Computed values

With HSE06@PBE, we obtain for F$_6$NaTlZn$_2$ (Pmm2) a calculated band gap of 5.07 eV.
Calculations on Ge$_3$O$_8$Zr (C222) (-2% biaxial strain in the (100) plane) with GLLB-SC yield a calculated smallest direct gap of 4.871 eV.
With PBE, we obtain for N$_3$NbTaV (Pm) (+2.4% biaxial strain in the (100) plane) a volume of 10.6 Å³ per atom.
Calculations on Al3InAs4 (P-43m) (-1% uniaxial strain along [110]) with PBE (remark: without LO-TO splitting) yield a top optical phonon of 354 cm⁻¹.
With r2SCAN, we obtain for TiSiO4 (P-6m2) a volume of 20.5 Å³ per atom.
Calculations on PbSi2C3 (Imm2) with mBJ yield a hole mass (harmonic mean over directions) of 0.828 m_e.
Calculations on AlGa$_2$P$_3$ (I$\bar{4}$m2) (at 4 GPa) with PBE yield a change in volume of -4.487 %.
Calculations on Au$_2$TlY (Fm$\bar{3}$m) (at 1.5 GPa) with r2SCAN yield a lowest optical phonon at the zone centre (negative if imaginary) of 70.36 cm⁻¹.
With PBEsol, we obtain for H$_3$KMn (Pm$\bar{3}$m) (on the lattice of RbMnH3) a net moment of 0.00 μB per atom.
Calculations on tetragonal BaO$_3$Ti (P4mm) (-3% uniaxial strain along [001], other dimensions held) with PBE yield an energy relative to the unstrained cell of 4.178 meV/atom and a uniaxial stress, positive in tension of -3.218 GPa.
Calculations on Cd$_4$S$_5$TeZn$_2$ (P3m1) with PBE0+D4 yield a calculated smallest direct gap of 1.769 eV.
With PBE, we obtain for a nanosheet of AlN (+1.6% uniaxial strain along a shortest lattice vector) a calculated band gap of 2.86 eV.
Calculations on CaIPZn (R3m) with PET-MAD-S 1.6+D3(BJ) (machine-learned potential) (remark: doubtful: it relaxed to a cell whose proportions differ from the given one's by over 8%) yield an energy of formation of -1.17 eV per atom.
Calculations on GaInN$_2$ (P3m1) with PBEsol yield a hole mass (harmonic mean over directions) of 0.140 m_e.
With LDA, we obtain for SiTi (Cmmm) (+3% biaxial strain in the (001) plane, other dimensions held) (remark: without LO-TO splitting) a top optical phonon of 341 cm⁻¹.
With HSE06@PBE, we obtain for MgN$_8$Si$_2$Sn$_2$Zn$_3$ (C2) (+2.4% uniaxial strain along [100]) a calculated band gap of 2.60 eV.
Calculations on Ga3Al2P5 (Cm) (-3% uniaxial strain along [100]) with GFN1-xTB (tight binding) yield a volume of 21.6 Å³ per atom.
Calculations on Al$_2$Si$_2$Y (P$\bar{3}$m1) (+2.4% uniaxial strain along [1-100]) with r2SCAN yield a lattice constant a of 4.248 Å, a lattice constant c of 6.566 Å, a density of 3.272 g/cm³, a mean distance to the nearest neighbour of 2.597 Å, a shortest distance from Al to its first shell of neighbours of 2.504 Å and a longest distance from Al to its first shell of neighbours of 2.526 Å. In experiments on unstrained Al2Si2Y (P-3m1), a = 4.195, c = 6.581 Å (powder, X-ray diffraction).
With LDA, we obtain for Cl$_2$Ge (P$\bar{3}$m1) a volume of 23.4 Å³ per atom.
Calculations on bct Sn (I4/mmm) (started as Immm) with PBEsol yield a volume of 26.3 Å³ per atom. In the lab, it shows a volume of 29.51 Å³/atom (diffraction).
With PBEsol, we obtain for CdHgSTe (P4/mmm) a bulk modulus of 67 GPa.
With PBEsol, we obtain for Cl$_6$HfNb (Fm$\bar{3}$m) (remark: doubtful) a volume of 28.6 Å³ per atom.
With SCAN, we obtain for calcite-type MnCO3 (-1.5% isotropic strain within the (10-10) plane) a net moment of 0.00 μB per atom.
With PBE, we obtain for GaPbTa$_6$ (Pm$\bar{3}$) a lattice constant a of 5.291 Å, a density of 15.28 g/cm³ and a mean distance to the nearest neighbour of 2.695 Å.
Calculations on a nanosheet of CdO with r2SCAN yield an ionization potential of 4.31 eV.
With PBE+D3(BJ), we obtain for CdSnO3 (R32) an elastic constant C33 of 184.2 GPa, an elastic constant C44 of 47.83 GPa, a Poisson's ratio (Hill average) of 0.346, a longitudinal speed of sound in a polycrystal of 5.430 km/s, a transverse speed of sound in a polycrystal of 2.634 km/s and an elastic Debye temperature of 370.9 K. When CdSnO3 (perovskite structure, Pnma) is measured, the longitudinal speed of sound is 6.33 km/s (polycrystal) and the transverse speed of sound is 3.38 km/s (polycrystal).
Calculations on GeNi$_2$Ru (Fm$\bar{3}$m) with PET-OMat-S (machine-learned potential) yield a volume of 12.5 Å³ per atom.
With PET-MAD-S 1.6 (machine-learned potential), we obtain for In3GaN2As2 (Pmm2) a shear modulus (Hill average) of 37.50 GPa, a Young's modulus (Hill average) of 98.75 GPa, a Poisson's ratio (Hill average) of 0.317, a Vickers hardness (empirical estimate) of 5.662 GPa, a longitudinal speed of sound in a polycrystal of 4.776 km/s and a transverse speed of sound in a polycrystal of 2.473 km/s.
With PBEsol, we obtain for LuMg2 (Fd-3m) an energy of formation of -0.02 eV per atom.
Calculations on LuSe$_4$Ta (P$\bar{4}$m2) with rSCAN (remark: doubtful) yield a density of states within about 0.2 eV of the Fermi level of 0.086 states/eV per atom.
With PBE+U, we obtain for As$_4$Mn$_3$O$_{16}$Sn (Pm) an energy of formation of -1.81 eV per atom.
Calculations on AgBiSe$_2$ (P3m1) with PBE+D3(BJ) yield a volume of 30.8 Å³ per atom. Measurements on AgBiSe2 (R-3m) find a volume of 24.77 Å³/atom (diffraction).